Simulation summary

PBE+D3(BJ) predicts that monoclinic GaS2Se2V in Pm has a formation energy per atom of -0.5 eV atom⁻¹. PBE gives monoclinic ordered Hf0.25Zr0.75O2 in Pm (-2.4% biaxial strain in the (001) plane) a m_h* (harmonic average over directions) of 1.841 m_e. PBEsol gives tetragonal GeTiY in P4/nmm (-1.2% biaxial strain in the (001) plane) an out-of-plane strain normal to (001) of 0.815 %. LDA gives rhombohedral ordered Mg0.2Zn0.8O in R3m (+4.5% biaxial strain in the (0001) plane) a computed smallest direct gap of 0.630 eV. In experiments on Mg0.2Zn0.8O (alloy, Fm-3m), the smallest direct gap is 4.73 eV (film, abstract says band gap). PBEsol predicts that tetragonal GaIn2PSb2 in I-4m2 (+2% uniaxial strain along [001]) has a mean atomic volume of 30 Å³/atom. PET-OMat-S (machine-learned potential) predicts that rhombohedral CGeSi2 in R3m (+4.5% biaxial strain in the (0001) plane) has an elastic strain energy of 39.80 meV atom⁻¹ and an average in-plane stress (σ_xx + σ_yy)/2 (tensile > 0) of 8.304 GPa. PBEsol predicts that NaBiS2 in R-3m (-1.5% biaxial strain in the (0001) plane) has a computed bandgap of 1.5 eV. In the lab, NaBiS2 (alloy, Fm-3m) shows a band gap of 1.4 eV (nanostructure, optical absorption). PBEsol predicts that monoclinic PdPt3Si4 in Pm (+1.5% uniaxial strain along [100], other dimensions held) has a density of states within about 0.2 eV of the Fermi energy of 0.241 states/eV per atom, an elastic strain energy of 2.780 meV atom⁻¹ and a uniaxial normal stress (compression negative) of 3.960 GPa. PBEsol predicts that L12 TaCo3 in Pm-3m (at 3 GPa) has a lattice constant a of 3.575 angstrom, a volumetric mass density of 13.00 g/cm³, a mean distance to the closest neighbouring atom of 2.528 angstrom, a shortest Co–neighbor distance in the first coordination shell of 2.528 angstrom, a longest Co–neighbour distance in the first coordination sphere of 2.528 angstrom and a volume change of -1.067 %. Measurements on TaCo3 (α, Cu3Au type, Pm-3m) at ambient pressure find a = 3.647 Å (metastable phase, X-ray diffraction) and a density of 12.25 g/cm³ (X-ray density, metastable phase, X-ray diffraction). GFN1-xTB (tight binding) predicts that wurtzite GaN in P63mc (+3.6% biaxial strain in the (0001) plane, other dimensions held) has an elastic strain energy of 22.84 meV atom⁻¹ and an average in-plane stress (σ_xx + σ_yy)/2 (tensile > 0) of 7.197 GPa. PBEsol gives hexagonal HgPb in P-6m2 a volumetric mass density of 12.67 g/cm³, a mean distance to the closest neighbouring atom of 3.292 angstrom, a lattice constant a of 3.423 angstrom, a c-axis lattice parameter of 5.267 angstrom and a mean bond length between the Hg site and its 12 nearest neighbours of 3.357 angstrom. PBEsol gives trigonal Al6Ni2Ru in P-3m1 a volumetric mass density of 4.548 g/cm³, a mean distance to the closest neighbouring atom of 2.442 angstrom, a lattice constant a of 4.031 angstrom, a c-axis lattice parameter of 9.866 angstrom and a mean first-shell distance at the Al site of 2.665 angstrom. LAK predicts that Pt3Hg3Ga2 in Pmm2 has a computed bandgap of 0.0 eV. PBEsol gives Ti2V3MoN6 in P3m1 (remark: doubtful: it includes the strain energy of another functional's geometry) a formation energy per atom of -1.3 eV atom⁻¹. Stillinger-Weber (force field) predicts that ZnHgSeTe in Pmm2 (+1.5% biaxial strain in the (001) plane) has an elastic strain energy of 2.390 meV atom⁻¹ and an average in-plane stress (σ_xx + σ_yy)/2 (tensile > 0) of 0.899 GPa. GFN1-xTB (tight binding) gives willemite-II trisilicon tetranitride (+2.4% biaxial strain in the (111) plane, other dimensions held) an elastic strain energy of 18.51 meV atom⁻¹ and an average in-plane stress (σ_xx + σ_yy)/2 (tensile > 0) of 11.27 GPa. LDA predicts that orthorhombic nickel(II) chromate (NiCrO4) in Cmcm (-0.8% biaxial strain in the (001) plane) has a mean atomic volume of 10 Å³/atom. When unstrained NiCrO4 (Cmcm) is measured, the volume is 11.57 Å³/atom (diffraction). PBEsol gives triclinic B2O5Pb2 in P-1 a formation energy per atom of -2.0 eV atom⁻¹. r²SCAN gives tetragonal CsKMgSe2 in P-4m2 a VRH shear modulus G of 8.65 GPa, an isotropic Young's modulus in the Voigt–Reuss–Hill (VRH) scheme of 23.35 GPa, a second-order elastic constant C11 of 35.22 GPa, a second-order elastic constant C12 of 23.18 GPa and a second-order elastic constant C13 of 17.37 GPa. PET-OMAD-S (machine-learned potential) predicts that GeBiGaTe4 in I-4m2 has a formation energy per atom of 0.0 eV atom⁻¹. PET-MAD-S 1.6 (machine-learned potential) gives rhombohedral ordered In0.2Ga0.4Al0.4As in R3m a VRH shear modulus G of 36.54 GPa, an isotropic Young's modulus in the Voigt–Reuss–Hill (VRH) scheme of 91.96 GPa, a second-order elastic constant C11 of 117.7 GPa, a second-order elastic constant C12 of 38.78 GPa, a second-order elastic constant C13 of 31.38 GPa and a second-order elastic constant C33 of 132.2 GPa. vdW-DF-cx+U predicts that Gd2Au2GaP in P-6m2 has a magnetic moment of 2.4 μ_B/atom. PBEsol predicts that tetragonal Ba2O6PbSn in P4/mmm has a formation energy per atom of -2.1 eV atom⁻¹. revTPSS predicts that rhombohedral KO12P3Sn4 in R3c (remark: doubtful: the result may have an error that comes from the set-up or the analysis) has an electron effective mass of 1.41 m_e. PET-OMat-S (machine-learned potential) gives Nb6C5N in C2/m a B_0 of 278 GPa. RPBE gives Al2Nb in P6/mmm a lowest optical phonon frequency at Γ (imaginary shown as negative) of 105.3 cm-1. vdW-DF-cx gives orthorhombic Ni3Rb2S4 in Fmmm (-0.75% uniaxial strain along [010]) an elastic strain energy of 0.248 meV atom⁻¹ and a uniaxial normal stress (compression negative) of -0.488 GPa. GW (G₀W₀@PBE) gives table salt (NaCl) a computed smallest direct gap of 8.143 eV. In the lab, NaCl (Fm-3m) shows a band gap of 8.5 eV (rock-salt, approximate). LAK predicts that orthorhombic Cl2CsIn in Cmcm has a computed smallest direct gap of 2.040 eV. r²SCAN gives orthorhombic CoCu2Ni in Pmm2 (+1.5% uniaxial strain along [001]) a magnetic moment of 0.6 μ_B/atom. GW (G₀W₀@PBE) gives rock-salt barium sulphide (+1% uniaxial strain along [001]) a computed bandgap of 3.4 eV. When unstrained BaS (rock salt, Fm-3m) is measured, the band gap is 3.8 eV. RPBE predicts that Y2O3 in R-3c (+1.5% biaxial strain in the (0001) plane) has an electron effective mass of 0.53 m_e.